Computed values

formula, symmetry, system, functional, remark, result, lab value
W₃TaS₇Te, P1, "neutral S vacancy (V_S) (site 4 of 7), 24-atom cell", HSE06+D3(BJ), -, DOS within ~0.4 eV of EF 0.128 states/eV per atom, -
SrPtZn, Pnma, "Cd substituting for Zn, 25% Cd", r2SCAN-L, -, DOS within ~0.4 eV of EF 0.348 states/eV per atom, -
Ru₂Mo₂CN, Pm, "neutral N on the Ru site (N_Ru) (next to 2 C and 1 N), 36-atom cell", DFT-PBEsol, doubtful: it relaxed to a cell whose proportions differ from the given one's by over 8%, DOS within ~0.4 eV of EF 0.626 states/eV per atom, -
CaCu2O3, Pmmn, "La substituting for Ca, 1 in 8", DFT-PBEsol, -, DOS within ~0.4 eV of EF 0.312 states/eV per atom, -
AlPt₃Ca₂Ge₄, P4̄m2, "neutral H interstitial defect (Hᵢ), 30-atom cell", DFT (r2SCAN), -, DOS within ~0.4 eV of EF 0.344 states/eV per atom, -
AgPdF₆, P1̄, -, HISS, "doubtful: the average over energy may be far from the value at the Fermi level itself, and can even change the other way", DOS within ~0.4 eV of EF 0.336 states/eV per atom, -
Ga₄Mn, R3̄m, -, DFT (r2SCAN), -, DOS within ~0.4 eV of EF 0.246 states/eV per atom; largest single-site spin moment (m_max) 1.965 μB, "Ga4Mn (cubic PtHg4 type, Im-3m): ordered moment = 0.8 μB (for Mn, 1.5 K, neutron powder diffraction)"
Ga₃NiCo₂, P4/mmm, -, GAM, -, DOS within ~0.4 eV of EF 0.538 states/eV per atom, -